First-principles data

HSE06 gives the (10-10) surface of InAlN2 (R-3m) (4.5 Å film) a calculated band gap of 0.0 eV. When Al0.5In0.5N (alloy, wurtzite, P63mc) is measured, the optical gap is 2.56 eV (film, sputtered on sapphire, degenerate n-type 10^20-10^21 cm-3, Burstein-Moss shifted).

LDA predicts that orthorhombic BaZnOS (barium zinc oxysulfide) (Cmcm, No. 63) has a calculated band gap of 2.0 eV. Experiment gives it a band gap of 3.9 eV (powder, diffuse reflectance).

PW91 predicts that NbWS2Se2 (Cm) has a calculated band gap of 0.0 eV.

revPBE gives face-centered cubic gold a calculated band gap of 0.0 eV. Measurements on Au (Fm-3m) find a band gap of 0 eV (a metal, no gap).